Calculated properties

* Sr₂ZrTiO₆ (P4/mmm): HSE calculated E_g 3.26 eV
* CuCl₂ (Pnnm), (010) biaxial strain, ε = -1%: rev-vdW-DF2 average DOS within approximately ±0.2 eV of the Fermi level 0.423 states/eV per atom, spin polarization P close to the Fermi level -8.10 %, max. atomic spin moment m_s 0.426 μ_B, E(ε) − E(0) 1.151 meV atom⁻¹, average in-plane normal stress (+ tensile, − compressive) -0.597 GPa; vs measured: CuCl2 (C2/m): ordered moment 0.5 μB (for Cu, at 2 K, by neutron diffraction, on a powder)
* MgCdHgSe3 (P3m1): r²SCAN C33 79.12 GPa, C44 13.15 GPa, Poisson's ratio from the Hill-averaged bulk and shear moduli 0.364, speed of sound (longitudinal, polycrystalline) 3.541 km/s, transverse elastic wave velocity in the polycrystal 1.639 km/s, θ_D from the mean sound velocity 180.4 K
* GaIn₂N₃ (Cmcm): GGA-PBEsol calculated E_g 0.16 eV
* ZrSi₇C₈ (P3m1): GGA-PBE conduction-band effective mass 0.96 m_0
* CuAl2-type CuIn₂: GGA-PBEsol (remark: doubtful) average DOS within approximately ±0.2 eV of the Fermi level 0.400 states/eV per atom
* Mo3Se4Te2, sheet: r²SCAN (remark: doubtful: it includes the strain energy of another functional's geometry) E_f -0.36 eV per atom
* K2TiWO6 (P4/mmm): PET-OMat-S (machine-learned potential) cell volume per atom 12.6 Å³ per atom